r2SCAN+rVV10 gives tetragonal Cu₂CdSnO₄ (#99) (remark: doubtful) a largest spin moment on one atom of 0.208 μB.
HSEsol gives rhombohedral EuSrAsI (#160) a largest spin moment on one atom of 6.731 μB.
PBE+U gives Li5VO4 (Pmn21) a largest spin moment on one atom of 1.840 μB.
RPBE predicts that BaIrO3 (Pm-3m) (remark: doubtful) has a largest spin moment on one atom of 0.549 μB.
DFT (r2SCAN) predicts that monoclinic RbLiMnO₂ (#12) has a largest spin moment on one atom of 4.300 μB.
HSE03 gives cubic MnFeCr₄S₈ (#216) (remark: not the ground state) a largest spin moment on one atom of 4.357 μB.
DFT (PBEsol) gives monoclinic CdFeSe₂ (#8) (under +1.5% shear between [001] and [010]) a largest spin moment on one atom of 2.961 μB, an energy relative to the unstrained cell of 0.186 meV/atom and a shear stress of 0.205 GPa.
DFT (PBE) predicts that monoclinic FeNiP₆ (#12) has a largest spin moment on one atom of 0.000 μB.
DFT (PBEsol) gives orthorhombic CdMnTe₂ (#47) a largest spin moment on one atom of 4.111 μB.
DFT (LDA) predicts that cubic Sr₂NiWO₆ (remark: doubtful: the run may have ended in a false, metastable or unconverged electronic or spin state) has a largest spin moment on one atom of 0.000 μB. As measured, Sr2NiWO6 (tetragonal B-site ordered double perovskite, I4/m) has an ordered moment of 1.9 μB (for Ni, 1.5 K, neutron powder diffraction).
r2SCAN+rVV10 gives CaMnO2 (R-3m) (on the lattice of EuMnO2) a largest spin moment on one atom of 4.545 μB.
LDA+U gives rhombohedral Li₃Fe₃PdO₈ (#166) a largest spin moment on one atom of 4.223 μB.
DFT (PBEsol) gives monoclinic K₂CoI₄ (#11) a largest spin moment on one atom of 2.223 μB.
DFT (r2SCAN) predicts that tetragonal Sr₂YNi₃O₈ (#123) has a largest spin moment on one atom of 1.200 μB.
DFT (PBEsol) gives monoclinic KFeCl₄ (#14) (AFM, alternating (010) planes) a largest spin moment on one atom of 3.721 μB and an energy relative to the ferromagnetic start of -4.82 meV per Fe atom.
DFT (r2SCAN) gives Mn2FeV2O8 (Cmce) a largest spin moment on one atom of 4.450 μB.